Simulation summary

crystal & symmetry & case & measured & method & remark & result \\
\hline
magnesium metasilicate & No. 61 & +3% [010]/[001] shear strain & unstrained MgSiO3 (Pbca): electronic permittivity 2.76 (along a, 60 K, polarised infrared reflectance); unstrained MgSiO3 (enstatite, Pbca): refractive index 1.659 (at 589 nm, mean index) & DFT (PBEsol) & - & frequency of the lowest Γ-point optical mode (negative values denote imaginary frequencies) 80.19 1/cm; average electronic part of the relative permittivity 2.923; n$_∞$ (orientational average) 1.710 \\
CaLa$_2$O$_4$ & No. 227 & - & - & MACE-MPA-0+D3(BJ) (machine-learned potential) & - & frequency of the lowest Γ-point optical mode (negative values denote imaginary frequencies) 54.30 1/cm \\
YRh$_2$B$_2$C & No. 139 & at 10 GPa & - & PET-OMat-S (machine-learned potential) & - & frequency of the lowest Γ-point optical mode (negative values denote imaginary frequencies) 98.39 1/cm \\
Ta$_3$Au$_2$ & No. 139 & - & - & EAM (force field) & doubtful: it relaxed to a cell whose proportions differ from the given one's by over 8% & frequency of the lowest Γ-point optical mode (negative values denote imaginary frequencies) 69.44 1/cm \\
PtAg$_3$ & No. 221 & - & - & DFT (r2SCAN) & - & frequency of the lowest Γ-point optical mode (negative values denote imaginary frequencies) 111.0 1/cm \\
Ti4W5 & I4/mmm & - & - & DFT (PBEsol) & - & frequency of the lowest Γ-point optical mode (negative values denote imaginary frequencies) 106.0 1/cm \\
TaRu$_4$Al$_3$ & No. 123 & - & - & HISS & - & frequency of the lowest Γ-point optical mode (negative values denote imaginary frequencies) 152.5 1/cm \\
PbZn4Te5 & I-4m2 & - & - & PET-OMat-S (machine-learned potential) & - & frequency of the lowest Γ-point optical mode (negative values denote imaginary frequencies) 10.50 1/cm \\
ordered Hf$_{0.5}$Zr$_{0.5}$Pt$_6$In & No. 139 & - & - & DFT (PBEsol) & - & frequency of the lowest Γ-point optical mode (negative values denote imaginary frequencies) 72.71 1/cm \\
C$_8$H$_{18}$N$_2$Te$_4$ & No. 12 & at 1 GPa & - & rVV10 & - & frequency of the lowest Γ-point optical mode (negative values denote imaginary frequencies) -53.87 1/cm \\
YScGe2O7 & C2 & - & - & DFT (PBEsol) & - & frequency of the lowest Γ-point optical mode (negative values denote imaginary frequencies) 80.64 1/cm \\
AuMnZrS$_4$ & No. 74 & - & - & PET-OMat-S (machine-learned potential) & - & frequency of the lowest Γ-point optical mode (negative values denote imaginary frequencies) 32.55 1/cm \\